Calculated properties

Calculations on GaN4 (space group No. 12) with MS1 (remark: doubtful: it includes the strain energy of another functional's geometry) yield a ΔHf of 0.7 eV atom⁻¹.
With HSE06, we obtain for VSnS3Se (space group Ima2) (+2% biaxial strain in the (001) plane, other dimensions held) (remark: doubtful: the cells may be in different spin or electronic states, so their differences needn't come from the stated change) a net spin moment of 0.2 μB/atom.
Calculations on Ga5Al3Te3Se5 (space group No. 156) (at 2 GPa) with GW (G0W0@r2SCAN) yield a calculated smallest direct gap of 1.788 eV.
With TM, we obtain for CsCl-type plutonium monoantimonide an average volume per atom of 26 Å³ per atom. Measurements on PuSb (Fm-3m) find a volume of 30.15 Å³/atom (diffraction).
With PET-MAD-S 1.6 (machine-learned potential), we obtain for B2 IrAl (+1% uniaxial strain along [110]) an average volume per atom of 14 Å³ per atom.
Calculations on ZrPt7 (space group No. 139) with EAM (force field) yield an average volume per atom of 16 Å³ per atom.
Calculations on LiTiRhSn (space group No. 216) with r2SCAN yield a ν (Hill average) of 0.296, a longitudinal wave speed cL in a polycrystal of 5.505 km/s, a polycrystalline shear wave velocity of 2.961 km/s and a Debye temperature from elastic constants of 395.5 K.
Calculations on C38H40Cl6N6O2S2 (space group No. 2) with rVV10 (remark: without LO-TO splitting) yield a top zone-centre optical mode of 3113 1/cm.